hybrid DFT (HSE06) predicts that F6 Mg1 Rb2 Zn1 (Fm-3m) has a cell volume per atom of 14 Å3/atom.

r2SCAN+rVV10 gives Ir5Co3 (P4/mmm) a cell volume per atom of 13 Å3/atom.

mBEEF gives Cs1 F3 Li2 (I4/mmm) a cell volume per atom of 14 Å3/atom.

DFT (PBEsol) gives LaAuMgSb2 (P3m1) a cell volume per atom of 29 Å3/atom.

r2SCAN+D3(BJ) predicts that Mg1 S2 Se2 Zn3 (R3m) (uniaxial strain ε = -1% along [0001]) has a cell volume per atom of 21 Å3/atom.

DFT (r2SCAN) predicts that Au1 In1 Pd2 (P4/mmm) has a cell volume per atom of 17 Å3/atom.

TM predicts that Al1 In1 N4 Sc2 (Cmmm) has a cell volume per atom of 11 Å3/atom.

rVV10 predicts that Al2 Hf6 Pt1 (P-62m) (at 8 GPa) has a cell volume per atom of 19 Å3/atom.

MACE-MPA-0 (machine-learned potential) gives Cs1 K1 Se1 (R-3m) a cell volume per atom of 46 Å3/atom.

DFT (r2SCAN) gives ordered BeSe0.25Te0.75 (P-4m2) a cell volume per atom of 21 Å3/atom.

HSE12+SOC predicts that Al3 Ga1 Mo4 Zr4 (Amm2) has a cell volume per atom of 18 Å3/atom.

r2SCAN+SOC predicts that Ag1 W5 (Cmmm) has a cell volume per atom of 16 Å3/atom.

HISS gives ScAsO4 (Pbcn) a cell volume per atom of 11 Å3/atom.

hybrid DFT (HSE06) gives Br1 Cd3 Cl2 Sb1 (Pm) a cell volume per atom of 36 Å3/atom.

SG4 gives ordered Sn0.5Ge0.5O2 (I-4m2) a cell volume per atom of 12 Å3/atom.

vdW-DF-C09 predicts that Cd1 Pd1 (Pmma) (remark: doubtful) has a cell volume per atom of 17 Å3/atom. In the lab, Cd1 Pd1 (P4/mmm) shows a volume of 16.64 Å³/atom (diffraction).